According to r2SCAN+rVV10, (Mg, O)-codoped zb-GaN (Mg on 8.33% of cation sites, O on 8.33% of anion sites) (zero stress, one Ga44Mg4N44O4 special quasirandom structure (SQS)) (remark: not checked against measurements) has a ΔE vs. wurtzite (B4) of 8.4 meV per formula unit. According to a mean-field microkinetic model on optB88-vdW//rev-vdW-DF2 (worse than guessing on published processes), thermal ALD of Al3Ti on Al-terminated Al3Ti(110) from Ti(CH3)2Cp2, then AlI3, then H2 (doses: 10 Pa for 2 s then 100 Pa for 10 s then 100 Pa for 10 s, with 5 s purges) (remark: this model missed its lab check; the model has no sink for the precursor's carbon, so any that stays limits growth; no growth of Al3Ti, with solid TiC favoured; that may be false, as this functional puts deposition too far uphill) has a net Al growth per cycle at 100 °C of 0.00 atoms/nm² and a net Ti growth per cycle at 100 °C of 0.00 atoms/nm². According to PBE0-D3(BJ)/SMD//B3LYP-D4 with 12 explicit outer waters, the aqueous half-reaction [Sn(C6H4O2)(OH)2(H2O)2] + 2 H⁺ + 2 e⁻ ⇌ [Sn(C6H4O2)(H2O)2] + 2 H2O (ligand, in any protonation state: catecholate) (remark: the method's mean absolute error on like measurements is 0.19 V) has a standard potential E° vs. SHE of 0.18 V. According to r2SCAN+rVV10//rev-vdW-DF2, the reaction SiH* → H* + Si* on Si-terminated TiSi(210) (axes b < c < a) (remark: the same calculation in rev-vdW-DF2 missed its lab check) has an activation barrier relative to the adsorbed reactant of 0.32 eV. According to r2SCAN meta-GGA, an O atom (bonded to 2 Ga and 1 Zn; 2.49 Å from the defect) at interstitial H (charge -1; as H on metal; nearest metals Ga at 1.5 Å, Ga at 2.5 Å, Zn at 2.8 Å, Ga at 3.3 Å and Ga at 3.4 Å) in amorphous InGaZnO4 of low density (5.53 g/cm³) (remark: such values missed their lab check; a learned potential made the glass; usually not the lowest form at this charge; includes a lasting rearrangement of the glass) has a ¹⁷O QCC (C_Q) of 4.95 MHz and an asymmetry ηQ of the quadrupole coupling tensor of 0.76. At the ωB97M-V//ωB97X-D3(BJ) level, the gas-phase dissociation MoBr2(CO)⁺ → MoBr2 + CO⁺ (remark: not checked against measurements) shows a dissociation energy at 0 K of 7.12 eV. At the harmonic transition-state theory on RPBE//rev-vdW-DF2 level, the bond-breaking step that turns adsorbed Rh(C2H5)Cl2 into adsorbed Rh(C2H4)Cl2 plus hydrogen adatom on Al/Rh-terminated RhAl(110) shows a log10(kf/s⁻¹) at 200 °C of 2.6, a log10(kf/s⁻¹) at 300 °C of 4.5, a log10(kf/s⁻¹) at 400 °C of 5.8 and a log10 of the reverse rate coefficient in s⁻¹ per surface site at 300 °C, for unit coverages of the reacting species of 3.7. At the ωB97X-D3(BJ) level, gaseous PbS⁻ (doublet, anion of: lead monosulfide) shows a zero-point energy correction of 0.025 eV and a vibrational wavenumber in the harmonic approximation of 404 cm-1. At the one-shot HSE06 on r2SCAN+rVV10 orbitals and geometries level, a free-standing (110) film of 8 cation layers cut from polar orthorhombic (Pca21) HfO2 (polar axis c, with 1 × (O replaced by NH) on each face per 36 Å² cell) (remark: not checked against measurements; sensitive to the arrangement of H) shows an ionization energy shift with respect to the bare film (referenced to the bulk band edge, average of both faces) of -0.09 eV. At the RPBE on rescaled r2SCAN geometries level, a free-standing 1.84 nm thick (111) film of CoSi2 (space group Fm-3m) (18 atomic layers, both faces Si-terminated and cut 0.77 Å above the next Co layer, with 8.2 O atoms/nm² adsorbed in an ordered layer on the top face, 300 K, current along [1-21]) (remark: not checked against measurements) shows a ballistic conductance per unit width of 17.4 G₀/nm, a ballistic conductance per unit cross-sectional area of 0.722 ×10¹⁵ S/m², a (G_bal/A)/(G_bal/A)_bulk of 0.905, a CRTA conductivity divided by the bulk value at identical τ of 0.681 and a ballistic conductance normalized to the clean-film value in the same crystallographic direction of 0.908. At the PBE0-D3(BJ)//ωB97X-D3(BJ) level, gaseous ZnCl(OEt) (name: chloro(ethoxo)zinc) (remark: not checked against measurements) shows a vertical ionization potential of 9.68 eV, an adiabatic ionization energy (AIE) of 9.34 eV, an EA (adiabatic) of 0.80 eV and a vertical detachment energy (VDE) of the anion of 2.15 eV. At the RPBE on r2SCAN+rVV10 geometries level, a lone Re adatom on suspended monolayer graphene with a Stone-Wales defect (remark: the same calculation in r2SCAN+rVV10 missed its lab check) shows a most favorable site energy, adatom on the perfect sheet as reference of -2.67 eV and a saddle-point energy for permeation through the sheet, relative to an adatom on the pristine sheet of 0.54 eV. According to TASK, missing O atom with N added, near the boundary of amorphous Al2O3 on amorphous InGaZn4O7 (depth in a-InGaZn4O7 = 2.2 Å, relative to interface 1) (remark: one site in one model; shallow levels aren't counted; includes a wider rearrangement of the stack) has a stable charge state at the a-InGaZn4O7 VBM of 3 e and a stable defect charge for the Fermi level at the bottom of the conduction band of amorphous InGaZn4O7 of -1 e. At the r2SCAN meta-GGA level, F on O's site in amorphous In-Ga oxide (In:Ga = 2:1) (at an O site originally bonded to Ga at 1.85 Å, In at 2.07 Å, In at 2.11 Å, Fermi level at the conduction band minimum, against ½F2 and ½O2) (remark: a learned potential made the glass; not checked against measurements; one site in one model; may include the glass's own relaxation) shows a formation energy of the defect in the +1 charge state of -1.02 eV. According to GGA-PBEsol, CsCl-type TiRe has an a of 3.0836 Å. In experiments on it, a = 3.104 Å (diffraction). At the HSE06 hybrid DFT level, polar orthorhombic (Pca21) Hf0.75Zr0.25O2 with La on 12.5% of the cation sites and compensating vacancies on 3.12% of the O sites (stress-free, one quasi-random Hf21Zr7La4O62 cell, single domain, axis 1 the long one and 3 along the polarization as counted from fluorite) (remark: not checked against measurements; the polar phase is strongly distorted) shows a piezoelectric modulus e31 of -1.41 C m⁻², a piezoelectric modulus e32 of -1.37 C m⁻², a piezoelectric modulus e15 of -0.06 C m⁻² and a piezoelectric modulus e24 of 0.43 C m⁻². According to ωB97M-V/SMD//B3LYP-D4 with no outer waters, the aqueous species In(C3H4N2)(H2O)5³⁺ (octahedral, singlet, ligand bound by 1 ring N, protonated at ring N; ligand, in any protonation state: imidazole) has an IAO charge on In of 1.70 e, an intrinsic atomic orbital charge on the imidazole ligand of 0.33 e, an average intrinsic atomic orbital (IAO) charge per coordinated water molecule of 0.19 e and a most positive IAO partial charge among the hydrogen atoms of 0.447 e. According to rev-vdW-DF2, the reaction N2H4* → NH2NH* + H* on Ni(111) (remark: not checked against measurements) has an energy of reaction with all species adsorbed separately of -0.51 eV. At the r2SCAN+rVV10 level, a loss peak (mostly the bend of NH bonded to two Si) in the infrared difference spectrum (after less before, reacting groups only, field normal to the surface, 20 cm-1 line width) of the step N-H* + SiMe2(NMe2)2 → N-SiMe2(NMe2)* + HNMe2 on β-Si3N4(0001) with 6.0 NH2 and 6.0 NH per nm² (1.5 nm² cell) (remark: not checked against measurements; the product may have lower forms) shows an IIR lost per cell (one line of equal height) of 9.1 km/mol. At the harmonic transition-state theory on r2SCAN+rVV10//rev-vdW-DF2 level, the reaction CH3CH(CH3)NHCCH* → CH3CH(CH3)NCCH* + H* on Co/Si-terminated CoSi(100) (remark: the same calculation in rev-vdW-DF2 missed its lab check on barriers; the slab's lower magnetic state isn't used) shows a log10(kf/s⁻¹) at 200 °C of 4.6, a log10(kf/s⁻¹) at 300 °C of 6.1, a log10(kf/s⁻¹) at 400 °C of 7.1, a log10 of the reverse rate coefficient in s⁻¹ per surface site at 300 °C, for unit coverages of the reacting species of 5.1 and a log₁₀ of the surface reaction probability per collision from the gas phase at 300 °C of 0.0. At the r2SCAN meta-GGA level, an O atom (bonded to 4 In; 2.90 Å from the defect) at an O vacancy holding two H (charge +2; as one H on metal and a hydroxyl; the missing O was bonded to 2 In, 1 Ga and 1 Zn; nearest metals Ga at 1.9 Å, Zn at 2.4 Å, In at 2.7 Å, In at 3.0 Å and In at 3.7 Å) in amorphous oxide with a metal composition of In:Ga:Zn = 3:2:1 (remark: such values missed their lab check; a learned potential made the glass; the sign means little, as η is near 1) shows a ¹⁷O QCC (C_Q) of 2.58 MHz and an asymmetry ηQ of the quadrupole coupling tensor of 0.94. At the RPBE on r2SCAN geometries level, a recoiling Al atom in Al2O3 (corundum structure, bonded to 6 O, 190-atom cell at 0 K, kicked about 3° off [11-20], 29° from pointing at a bonded neighbour, on a line that passes 0.2 Å from the Al atom 4.8 Å ahead, one trajectory after a recoil of 42.8 eV) (remark: not checked against measurements) shows an excess energy of the relaxed damaged cell over the undamaged cell of 6.06 eV. At the harmonic transition-state theory on r2SCAN+rVV10//rev-vdW-DF2 level, CH2NCH(a) → CH2NC(a) + H(a) on the Cu(111) facet (remark: the same calculation in rev-vdW-DF2 missed its lab check on barriers) shows a log10(kf/s⁻¹) at 200 °C of 6.7, a log10(kf/s⁻¹) at 300 °C of 8.1, a log10(kf/s⁻¹) at 400 °C of 9.0 and a log10 of the reverse rate coefficient in s⁻¹ per surface site at 300 °C, for unit coverages of the reacting species of 5.9. At the r2SCAN-D4//ωB97X-D3(BJ) level, gaseous SbO2Br (name: bromodioxoantimony) (remark: not checked against measurements) shows a vertical ionization potential of 10.91 eV, an adiabatic ionization energy (AIE) of 10.59 eV, a vertical EA of 2.07 eV, an EA (adiabatic) of 3.50 eV and a vertical detachment energy (VDE) of the anion of 4.08 eV.